Calculated properties

At the DFT (PBEsol) level, NiAgCu2 (P21/m, #11) (-1% biaxial strain in the (010) plane) shows a density of states within about 0.2 eV of the Fermi level of 0.497 states/eV per atom, an energy relative to the unstrained cell of 1.873 meV/atom and a mean in-plane stress, positive in tension of -2.402 GPa.

When Ga0.5Al0.5Sb (alloy, F-43m) is measured, the Knoop hardness is 335 kgf/mm² (polycrystal). At the PET-OMAD-S (machine-learned potential) level, ordered Ga0.5Al0.5Sb (Pmc21, #26) shows a shear modulus (Hill average) of 26.53 GPa, a Young's modulus (Hill average) of 67.37 GPa, a Poisson's ratio (Hill average) of 0.270, a Vickers hardness (empirical estimate) of 4.006 GPa, a longitudinal speed of sound in a polycrystal of 4.143 km/s and a transverse speed of sound in a polycrystal of 2.327 km/s.

According to rVV10, Ge2V2Te5 (P-3m1, #164) (-1.5% biaxial strain in the (0001) plane) has a calculated band gap of 0.00 eV.

At the PET-MAD-S 1.6 (machine-learned potential) level, Na6LiCuS4 (C2/m, #12) (remark: without LO-TO splitting) shows a highest zone-center phonon frequency of 484 cm-1.

At the SCAN level, SrZrO2Se (P4/mmm, #123) shows a formation energy of -2.84 eV/atom.

At the DFT (r2SCAN) level, Ta2Nb3MoC6 (P3m1, #156) (-1% biaxial strain in the (11-20) plane) shows a calculated band gap of 0.00 eV.

In the lab, GaS (P63/mmc) shows a band gap of 2.5 eV. According to HSE06@PBE, beta-GaS has a calculated band gap of 2.26 eV.

According to HSE06@PBE, a 2D sheet of InTeI has a calculated smallest direct gap of 2.739 eV.

At the PET-MAD-S 1.6 (machine-learned potential) level, KPb2PBr2 (P-6m2) (at 2 GPa) shows a volume of 29.4 Å³/atom.

In the lab, MnTe (P63/mmc) shows a volume of 25.70 Å³/atom (300 K, diffraction). At the DFT (LDA) level, MnTe (Cmcm, #63) shows a volume of 21.5 Å³/atom.

Experimentally, unstrained ScTe (P63/mmc) has a volume of 24.71 Å³/atom (293 K, diffraction). At the DFT (r2SCAN) level, ScTe (P63/mmc, #194) (-1.5% uniaxial strain along [11-20]) shows a volume of 25.4 Å³/atom.

At the PBE+D3(BJ) level, ordered Ge0.9Si0.1 (I-4m2, #119) shows a lowest optical phonon at the zone centre (negative if imaginary) of 60.83 cm⁻¹.

According to DFT (PBEsol), Hf3NbO8 (Amm2, #38) (-2% uniaxial strain along [010]) (remark: doubtful: the average over energy may be far from the value at the Fermi level itself, and can even change the other way) has a density of states within about 0.4 eV of the Fermi level of 0.308 states/eV per atom.

At the PET-MAD-S 1.6 (machine-learned potential) level, TaWMo2C4 (P-6m2, #187) shows a lowest optical phonon at the zone centre (negative if imaginary) of 86.59 cm⁻¹.

According to LAK, NiCuIn (P3m1) has a density of states within about 0.2 eV of the Fermi level of 0.442 states/eV per atom.

According to DFT (PBEsol), ZrMoN2 (P-6m2, #187) (+0.75% biaxial strain in the (0001) plane) has a lattice constant a of 2.958 Å, a lattice constant c of 5.786 Å, a density of 8.147 g/cm³, a mean distance to the nearest neighbour of 2.197 Å, a shortest distance from Mo to its first shell of neighbours of 2.154 Å and a longest distance from Mo to its first shell of neighbours of 2.154 Å.

According to PBE+D3(BJ), a sheet of In2GaSe4 (-1.5% biaxial strain in its plane) has a calculated band gap of 0.00 eV.

At the PET-MAD-S 1.6 (machine-learned potential) level, SrZrBi2 (R-3m, #166) shows a formation energy of -0.77 eV/atom.

At the SevenNet-l3i5 (machine-learned potential) level, Ba2SrTi3O9 (Cmmm, #65) (+2.4% uniaxial strain along [100], other dimensions held) shows an energy relative to the unstrained cell of 6.629 meV/atom and a uniaxial stress, positive in tension of 6.739 GPa.

At the rigid-ion Morse (force field) level, SrSnO3 (Cmcm, #63) shows an energy relative to the Pm-3m structure of 112.1 meV/atom.

According to DFT (LDA), Fe3Zn (Fm-3m, #225) (at 5 GPa) has a density of states within about 0.2 eV of the Fermi level of 1.069 states/eV per atom, a mean Fermi velocity of 1.960 10⁵ m/s, a spin polarisation near the Fermi level of -57.70 % and a largest spin moment on one atom of 2.243 μB.

At the DFT (PBE) level, Sr2Cu3O4Br2 (I4/mmm, #139) (remark: doubtful: it includes the strain energy of another functional's geometry) shows a formation energy of -1.44 eV/atom.

According to DFT (PBE), La2VOs2B2 (C2/c, #15) has a largest spin moment on one atom of 0.000 μB.

At the DFT (PBE) level, ordered Cd0.2Zn0.8Te (I-4m2, #119) (+0.5% uniaxial strain along [001]) shows a hole mass (harmonic mean over directions) of 0.192 m_e.